formula	space group	system	method	remark	result	experimental value
Ba2SiSe5	Cm	-	r2SCAN meta-GGA	-	unit-cell parameter a 8.689 Å; unit-cell parameter b 10.55 Å; length of lattice vector c 6.815 Å	-
MgPtAl5	P4/mmm	Zn substituting for Al (11-fold site), 1 in 20	r²SCAN+SOC	-	density of states within about 0.4 eV of the Fermi energy 0.315 states/eV per atom	-
antiperovskite Sr3SnO	Pm-3m	As substituting for Sn, 1 in 7	HSE06 hybrid DFT	doubtful: it includes the strain energy of another functional's geometry	energy of substitution 0.0 eV	-
TaW3S7Te	P3m1	As substituting for S (site 3 of 7), 1 in 28	r²SCAN+D3(BJ)	-	density of states within about 0.4 eV of the Fermi energy 0.276 states/eV per atom	-
Pt2NiZn	I4/mmm	(100) surface, 5.8 Å film	r2SCAN meta-GGA	-	calculated band gap 0.0 eV	-
cubic FeCo2Ge	Fm-3m, #225	-	DFT (PBEsol)	-	total magnetic moment per atom 1.3 Bohr magnetons per atom	saturation moment per atom = 1.498 μB (polycrystal, saturation magnetization)
triclinic TaV2Ir3Rh3Co3	P-1, #2	-	BEEF-vdW	-	density of states within about 0.4 eV of the Fermi energy 0.833 states/eV per atom; E_mix (ref. VIrRhCo and TaIrRhCo, both Pmmm) 12.13 meV per atom	-
orthorhombic CuAgGa4As2Te4	C222, #21	-	vdW-DF2	-	heat of formation -0.3 eV/atom	-
Cs2SnCl2I2	I4/mmm	(100) surface, 13.8 Å film	PBEsol+D3	doubtful: it includes the strain energy of another functional's geometry	surface energy 0.3 J/m²	-
tetragonal Ta5WRu4	P4/mmm, #123	(101) slab, film thickness 9.4 Å	r2SCAN meta-GGA	-	surface energy 3.0 J/m²	-
triclinic H6CdI2C2N2O2	P-1, #2	Ge(C), 1/4 substitution	r²SCAN+D3(BJ)	-	average distance from the dopant site to its nearest neighbor 1.513 Å; ΔV_atom/V_atom 2.795 %	-
hexagonal Ta2BP	P63/mmc, #194	neutral V(P), 32 atoms per supercell	r2SCAN meta-GGA	-	average outward breathing displacement of the defect's nearest neighbours 0.035 Å; maximum atomic displacement in the host lattice 0.040 Å	-
orthorhombic Sr2Zn7Al	C222, #21	Na(Sr), 1/6 substitution	DFT (PBEsol)	-	unit-cell parameter a 5.976 Å; unit-cell parameter b 6.039 Å; length of lattice vector c 10.76 Å; ⟨d⟩ from the doped site to its 16 NNs 3.329 Å; ΔV_atom/V_atom -1.015 %	-
trigonal Co2PtNiCu4	P3m1, #156	-	DFT (PBEsol)	-	total magnetic moment per atom 0.4 Bohr magnetons per atom	-
Cu2O	Pn-3m	-	HSE06 hybrid DFT	-	calculated largest energy gap near the Fermi level 2.048 eV; calculated gap between the highest occupied and lowest unoccupied levels 2.048 eV	band gap = 2.0 eV (bulk)
orthorhombic FeCo3B2	Fmm2, #42	-	MACE-MPA-0 (machine-learned potential)	doubtful: the cell and its end members may not have kept one structure	E_mix (ref. Fe2B and Co2B, both I4/mcm) -7.495 meV per atom	-
Hf2TiNi4Si4	Immm	Ag substituting for Ni, 1 in 12	r2SCAN meta-GGA	-	unit-cell parameter a 3.840 Å; unit-cell parameter b 6.300 Å; length of lattice vector c 12.57 Å; ⟨d⟩ from the doped site to its 10 NNs 2.658 Å; ΔV_atom/V_atom 1.964 %	-
triclinic Ir4SeO7	P1, #1	middle dopant pair	HSE06 hybrid DFT	-	density of states within about 0.4 eV of the Fermi energy 0.369 states/eV per atom	-
monoclinic Ca2Nb2O7	C2/m, #12	Bi(Ca), 1/6 substitution	r²SCAN+D3(BJ)	-	total magnetic moment per cell 1 μ_B	-
tetragonal In2GeTe	I-42d, #122	(110) slab, film thickness 9.0 Å	DFT-LDA	-	calculated direct band gap 0.764 eV	-
trigonal UCu2As2	P-3m1, #164	-	r2SCAN meta-GGA	-	density of states within about 0.4 eV of the Fermi energy 0.530 states/eV per atom; spin polarization near E_F 70.80 %; highest spin magnetic moment among all atomic sites 2.136 μ_B	-
Mg2In9Sn	P4/mmm	Al substituting for Mg, 1 in 4	DFT-LDA	doubtful: it includes the strain energy of another functional's geometry	energy of substitution 0.7 eV	-
tetragonal CrCuAl2	P4/mmm, #123	-	PBEsol+DMFT	-	largest persistent d-electron local moment in the paramagnet 1.383 μ_B; largest instantaneous d-shell magnetic moment 2.299 μ_B	-
monoclinic Ti3Sn2N5	C2/m, #12	(100) slab, film thickness 5.0 Å	DFT (PBEsol)	-	surface energy 0.2 J/m²	-